{"formula": "Mo3ZrN", "sg": "P4/mmm, no. 123", "xc": "DFT-r2SCAN", "shear modulus [GPa]": 112, "modulus of elasticity [GPa]": 292}
{"formula": "TiGaSc2MgN5", "sg": "P3m1, no. 156", "xc": "DFT-r2SCAN", "formation energy from the elements [eV atom⁻¹]": -1.54}
{"formula": "GeSi2Te5", "sg": "P2_1/c, no. 14", "xc": "r2SCAN+rVV10", "calculated band gap Eg [eV]": 0.97}
{"formula": "Al3BiTe3", "sg": "Cm, no. 8", "xc": "DFT-HSE06", "calculated smallest direct gap [eV]": 1.72}
{"formula": "monoclinic Y2O3", "case": "gap: HSE06, wavelength: 420, thickness: 500", "xc": "r2SCAN with independent particles and HSE06's gap", "spread of the absorption onset energy E_onset between polarisations [eV]": 0.17, "optical absorption coefficient α at 420 nm [per μm]": 0.00, "theoretical maximum solar cell efficiency for a film 500 nm thick [%]": 0.0, "ion-clamped dielectric constant within the independent-particle approximation (IPA)": 3.79, "Abbe number Vd": 46.4, "experiment": "Y2O3 (Ia-3): electronic permittivity = 3.64"}
{"formula": "MnPtGa", "sg": "F-43m", "xc": "DFT-r2SCAN", "formation energy from the elements [eV atom⁻¹]": -0.55}
{"formula": "Mn3Te2Cl4", "sg": "Pnnm, no. 58", "xc": "r2SCAN+rVV10", "maximum local magnetic moment [μB]": 4.40, "magnetic polarization J [T]": 0.00, "energy of the lowest non-ferromagnetic order relative to the ferromagnetic state [meV per magnetic atom]": -56}
{"formula": "IrBi4O9", "sg": "R-3c, no. 167", "xc": "DFT-r2SCAN", "remark": "the magnetic order is undecided", "total magnetic moment per atom [μB/atom]": 0.00}
{"formula": "Be2SiON2", "sg": "Pmc2_1, no. 26", "xc": "DFT-HSE06", "calculated band gap Eg [eV]": 6.73}
{"formula": "BiY3O6", "sg": "Pca2_1, no. 29", "xc": "r2SCAN+rVV10", "cell volume per atom [Å³/atom]": 15.4}
{"formula": "PdLi15Te8", "sg": "P4_2/mcm, no. 132", "xc": "DFT-r2SCAN", "bulk modulus K [GPa]": 28}
{"formula": "Mn2Mg3N4", "sg": "P4_2/n, no. 86", "xc": "DFT-r2SCAN", "density [g/cm3]": 4.22, "decomposition energy (negative if stable) [meV/atom]": 48, "cohesive energy per atom [eV atom⁻¹]": 4.20}
{"formula": "YLi", "sg": "P2_1/m, no. 11", "xc": "DFT-r2SCAN", "calculated band gap Eg [eV]": 0.00}
{"formula": "hafnon (HfSiO4)", "xc": "PBE0", "cell volume per atom [Å³/atom]": 10.8, "experiment": "volume = 10.73 Å³/atom (diffraction)"}
{"formula": "Ag5Nb3", "sg": "P2_1/m, no. 11", "xc": "DFT-r2SCAN", "formation energy from the elements [eV atom⁻¹]": 0.02}
{"formula": "RuFeCo2S5", "sg": "I-4m2, no. 119", "xc": "r2SCAN+rVV10", "maximum local magnetic moment [μB]": 3.12, "magnetic polarization J [T]": 0.07, "unsigned degree of spin polarisation at EF [%]": 4, "energy of the lowest non-ferromagnetic order relative to the ferromagnetic state [meV per magnetic atom]": -62}
{"formula": "GeSb2Se6", "sg": "P-31m, no. 162", "xc": "r2SCAN+rVV10", "total magnetic moment per atom [μB/atom]": 0.00}
{"formula": "PdNbO4", "sg": "P21/c", "xc": "DFT-r2SCAN", "formation energy from the elements [eV atom⁻¹]": -1.81}
{"formula": "PbZr2", "sg": "I4/mmm, no. 139", "xc": "r2SCAN+rVV10", "calculated band gap Eg [eV]": 0.00}
{"formula": "RbTlI2Br2", "sg": "Pnna", "case": "start: r²SCAN", "xc": "G₀W₀@r2SCAN", "minimum direct band gap Eg (G0W0 on r2SCAN) [eV]": 3.76, "offset of the smallest direct gap above the band gap in G0W0 starting from r2SCAN [eV]": 0.00}
{"formula": "CuCsGeS4", "sg": "P4_2/mnm, no. 136", "case": "(112) facet", "xc": "DFT-r2SCAN", "surface energy σ [J/m²]": 0.23}
{"formula": "MnSr3Ge4As2", "sg": "P-3m1, no. 164", "xc": "DFT-r2SCAN", "formation energy from the elements [eV atom⁻¹]": -0.66}
{"formula": "Bi3Sn2Sc", "sg": "P4/nmm, no. 129", "xc": "r2SCAN+rVV10", "formation energy from the elements [eV atom⁻¹]": -0.13}
{"formula": "Sr2AlGeRu2O10", "sg": "Pc", "xc": "r2SCAN+U", "shear modulus [GPa]": 42, "modulus of elasticity [GPa]": 114}
{"formula": "Li2FeF4", "sg": "Pbam", "xc": "r2SCAN+U", "remark": "the magnetic order is undecided", "total magnetic moment per atom [μB/atom]": 0.57}
{"formula": "SnZnMgSb2Te", "sg": "P3m1, no. 156", "case": "(10-11) facet", "xc": "r2SCAN+rVV10", "surface energy σ [J/m²]": 0.59}
{"formula": "Li2NiMnP2O8", "sg": "P2_1/m, no. 11", "xc": "r2SCAN+U", "shear modulus [GPa]": 55, "modulus of elasticity [GPa]": 140}
{"formula": "Al2Co3Mn3Y4", "sg": "P-6m2, no. 187", "xc": "DFT-r2SCAN", "formation energy from the elements [eV atom⁻¹]": -0.20}
{"formula": "Cu2Rb3O5", "sg": "Cmcm, no. 63", "xc": "r2SCAN+U", "bulk modulus K [GPa]": 23}
{"formula": "ZnCO3·5H2O", "sg": "P-1, no. 2", "xc": "r2SCAN+rVV10", "bulk modulus K [GPa]": 41}
{"formula": "BaGe2As2", "sg": "P4_2mc, no. 105", "xc": "DFT-r2SCAN", "total magnetic moment per atom [μB/atom]": 0.00}
{"formula": "Th5C6", "sg": "P4/mmm, no. 123", "xc": "the learned potential PET-MAD, at its own relaxed structure and not DFT's", "volume after relaxation with a machine learning potential [Å³/atom]": 17.21, "MLIP formation energy (MLIP-relaxed structures) [eV atom⁻¹]": -0.421, "formation energy with respect to competing phases, with relaxations and energies from the same ML interatomic potential [meV/atom]": 55}